Calculated properties

compound, symmetry, system, theory, remark, result, lab value
α-MnSO4, -, -, PBEsol, -, largest spin moment on one atom 4.429 μB, "ordered moment 4.8 μB (orthorhombic, for Mn, 4.2 K)"
NbW4, "I4/mmm, No. 139", -, PBEsol, -, density of states within about 0.2 eV of the Fermi level 0.342 states/eV per atom, -
Pd3Ni, C2/c, -, PBEsol, -, net moment 0.49 μB/atom, -
(11-20)-oriented SrCuSb surface, "P6_3/mmc, No. 194", film 8.9 angstroms in thickness, PBEsol, -, ionization energy 3.69 eV, -
CoAu, "P4/mmm, No. 123", -, EAM (force field), -, volume 14.0 Å³/atom, -
naumannite (Ag2Se), -, -, TPSS, doubtful: it includes the strain energy of another functional's geometry, energy of formation -0.04 eV/atom, "formation enthalpy -42.8 kJ/mol (at 298 K, by solid-state galvanic cell measurements)"
hcp Li, P63/mmc, -, LDA, -, volume 19.1 Å³/atom, "volume 21.34 Å³/atom (78 K, diffraction)"
(11-20)-oriented ordered Sn0.25Si0.25Ge0.5 surface, "P3m1, No. 156", "slab thickness 6.2 Å, H-passivated", PBEsol, -, ionization energy 5.01 eV, -